crystal & symmetry & case & functional & remark & result & measured \\
\hline
NiCrSb$_2$ & P6$_3$/mmc & - & MACE-MPA-0 (machine-learned potential) & not the ground state & elastic constant C$_{44}$ 38.78 GPa; Hill-averaged Poisson ratio 0.286; longitudinal sound velocity v$_l$ (polycrystalline) 3.646 km s⁻¹; transverse acoustic velocity v$_T$ in polycrystalline form 1.997 km s⁻¹; Debye temperature derived from elastic moduli 244.7 K & - \\
LuScGe$_2$O$_7$ & C2 & - & revTPSS & - & calculated E$_g$^dir 4.189 eV & - \\
HgCdSeTe & Pmn2$_1$ & with the lattice vectors of HgZnSeTe & r2SCAN & - & mean distance to the closest neighbouring atom 2.625 angstrom; mean distance d$_{avg}$ of the 4 nearest atoms from the Cd site 2.661 angstrom & - \\
Rb$_2$SrZn$_2$S$_4$ & C2/m & - & PBEsol & - & volume 26 Å³ per atom & - \\
RbSnBi & P6$_3$mc & - & SevenNet-0 (machine-learned potential) & - & lowest zone-centre optic mode frequency (negative when imaginary) 17.32 cm-1 & - \\
Ba$_2$BiH & P4/nmm & - & PBEsol & - & formation energy -0.9 eV per atom & - \\
Hf$_3$Ti$_3$CoSeS & P$\bar{6}$ & -1.6% (0001) biaxial strain & r2SCAN+SOC & - & calculated E$_g$ 0.0 eV & - \\
HgZnO$_2$ & R$\bar{3}$m & -2.4% (10$\bar{1}$0) biaxial strain & HSE06 & doubtful: a label or description may not fit the structure that was computed & average electron effective mass 0.40 m_e & - \\
C$_4$H$_{12}$F$_4$O$_2$Se$_2$Sn$_2$ & P$\bar{1}$ & - & HSE06+D3 & - & calculated E$_g$^dir 5.109 eV & - \\
C$_6$H$_{10}$O$_3$ & P3$_2$ & under an applied pressure of 8 GPa & PET-OMat-S+D3(BJ) (machine-learned potential) & - & lowest zone-centre optic mode frequency (negative when imaginary) 65.06 cm-1 & - \\
NbRu$_4$Mo$_5$ & P4/mmm & - & PBEsol & - & DOS near E$_F$ (about ±0.2 eV) 1.263 states/eV per atom & - \\
Ni2Al3 & I4/mmm & - & MACE-MPA-0 (machine-learned potential) & - & modulus of rigidity (Hill average) 42.78 GPa; aggregate Young's modulus Y (VRH) 117.3 GPa; elastic constant C$_{11}$ 163.4 GPa; elastic constant C$_{12}$ 151.6 GPa; elastic constant C$_{13}$ 135.2 GPa; elastic constant C$_{33}$ 200.7 GPa & Ni2Al3 (P-3m1): Young's modulus 229 GPa (nanoindentation) \\